First-principles data

We ran PBE+D4 on cubic AlLaO3 (-1.5% axial strain in the [110] direction) and found that its average electron effective mass is 0.54 mₑ. We ran GGA-PBEsol on cubic Si3C5 [P-43m, #215] and found that its density ρ is 3.267 g/cc, its ⟨dNN⟩ is 1.735 Å, its unit cell dimension a is 4.186 Å and its ⟨d⟩ from the C site to its 4 NNs is 1.784 Å. When SiO2 (P6222) is measured, the volume is 13.23 Å³/atom (diffraction). We ran GGA-PBEsol on high quartz (SiO2) and found that its cell volume per atom is 14 Å^3/atom. We ran GGA-PBE on a nanosheet of WSeS (remark: doubtful) and found that its E_vac − E_VBM is 5.2 eV. When SnGeSi14 [P-42m] (-0.8% biaxial strain in the (001) plane) is calculated with GGA-PBE, the cell volume per atom is 21 Å^3/atom. When a sheet of GeSnSe4 (+0.8% biaxial strain in its plane) is calculated with r2SCAN meta-GGA, the E_vac − E_VBM is 6.2 eV. When rhombohedral ordered Sn0.75Si0.25O2 [R-3, #148] is calculated with SevenNet-0 (machine-learned potential), the softest optical mode frequency at q = 0 (negative if unstable) is 74.79 1/cm. As measured, VB (Cmcm) has a volume of 9.16 Å³/atom (295 K, diffraction). When cubic VB [Fm-3m, #225] is calculated with DFT-LDA, the cell volume per atom is 9 Å^3/atom. We ran GGA-PBE on orthorhombic NiCoSi2 [Pmn2_1, #31] and found that its longest Co–neighbour distance in the first coordination sphere is 2.744 Å. When monoclinic VTiNb2Se8 [C2/m, #12] is calculated with GGA-PBEsol, the density ρ is 6.208 g/cc, the ⟨dNN⟩ is 2.506 Å, the unit cell dimension a is 11.21 Å, the b is 6.826 Å, the lattice parameter c is 6.407 Å and the lattice parameter β (conventional cell) is 90.61 °. When HfCrC [P3m1] (on the lattice of HfMoC) is calculated with DFT-LDA, the density of states N(E) averaged over approximately EF ± 0.2 eV is 1.031 states/eV per atom, the Fermi-surface average of vF is 1.692 10⁵ m/s, the spin polarization P close to the Fermi level is -24.92 % and the maximum local spin moment is 0.636 Bohr magnetons. When tetragonal Zn2NaGe2 [I4/mmm, #139] (fixed SrZn2Ge2 cell) is calculated with r2SCAN meta-GGA, the density of states N(E) averaged over approximately EF ± 0.2 eV is 0.226 states/eV per atom. When ilmenite-type TiZnO3 [R-3, #148] is calculated with GGA-PBEsol, the energy relative to the C2/m phase is -97.56 meV atom⁻¹. When SiSSe [P3m1] is calculated with PBE+D3(BJ), the Hill-averaged shear modulus GH is 31.72 GPa, the aggregate Young's modulus Y (VRH) is 76.98 GPa, the C12 is 41.20 GPa, the C13 is 9.08 GPa and the C33 is 37.84 GPa. When ZrSi5C4Ge2 [Pmm2] is calculated with GGA-PBEsol (remark: doubtful: it includes the strain energy of another functional's geometry), the E_f is 0.2 eV per atom. We ran GGA-PBEsol on trigonal Sn4TeS3Se4 [P3m1, #156] and found that its average electron effective mass is 0.40 mₑ. When tetragonal Pd2ThSi2 [I4/mmm, #139] is calculated with r2SCAN meta-GGA, the unit cell dimension a is 4.219 Å, the lattice parameter c is 10.02 Å, the density ρ is 9.328 g/cc, the ⟨dNN⟩ is 2.585 Å, the shortest Si nearest-neighbour distance is 2.368 Å and the longest Si–neighbour distance in the first coordination sphere is 2.489 Å. We ran GGA-PBE on orthorhombic WVO4 [Cmmm, #65] (fixed NbWO4 cell) and found that its magnetic moment is 0.3 μB/atom. When orthorhombic ordered Nb0.75Ta0.25O2 [C222, #21] is calculated with WC, the density of states N(E) averaged over approximately EF ± 0.4 eV is 0.206 states/eV per atom. Experiment gives unstrained SnBr2 (Pnma) a band gap of 3.4 eV. When orthorhombic SnBr2 [Pnma, #62] ((001) biaxial strain, ε∥ = -3.6%, ε⊥ = 0) is calculated with vdW-DF-C09, the theoretical Eg^dir is 2.202 eV. When monoclinic ordered Zr0.25Hf0.75N [C2/m, #12] is calculated with r2SCAN meta-GGA (remark: doubtful: it includes the strain energy of another functional's geometry), the E_f is -1.9 eV per atom. When tetragonal SnZrCa2O6 [I4/m, #87] is calculated with r2SCAN meta-GGA, the theoretical Eg^dir is 4.934 eV. When tetragonal ZrS2 [P4_2/nmc, #137] is calculated with MACE-MPA-0 (machine-learned potential), the cell volume per atom is 21 Å^3/atom. When trigonal Nb2TaZrN4 [P3m1, #156] is calculated with GGA-PBEsol, the E_f is -1.4 eV per atom. When bulk Janus 3R-MoSSe is calculated with PBE+D3(BJ), the E_f is -0.8 eV per atom. When tetragonal Ni3Co3Mn2 [P-4m2, #115] (+1% axial strain in the [001] direction) is calculated with MACE-MPA-0 (machine-learned potential), the cell volume per atom is 11 Å^3/atom. We ran r2SCAN+D3(BJ) on orthorhombic AlB3N4 [Imm2, #44] (at 4 GPa) (remark: doubtful) and found that its hole effective mass (harmonic mean over directions) is 1.135 mₑ. When CaS [F-43m] is calculated with GGA-PBE, the ΔE relative to the B1 phase is 264.4 meV atom⁻¹. When a nanosheet of WMoS2Te2 is calculated with DFT-LDA (remark: doubtful), the E_vac − E_VBM is 6.0 eV. When orthorhombic SnF2Br2 [Cmmm, #65] (fixed TiF2Br2 cell) is calculated with PBE+D3(BJ) (remark: doubtful), the hole effective mass (harmonic mean over directions) is 2.008 mₑ. We ran GLLB-SC on tetragonal Li3PS4 [I-42m, #121] (remark: doubtful) and found that its hole effective mass (harmonic mean over directions) is 1.585 mₑ. When trigonal AlGaInSb3 [P3m1, #156] (+1.5% axial strain in the [1-100] direction) is calculated with PET-OMat-S (machine-learned potential), the cell volume per atom is 32 Å^3/atom.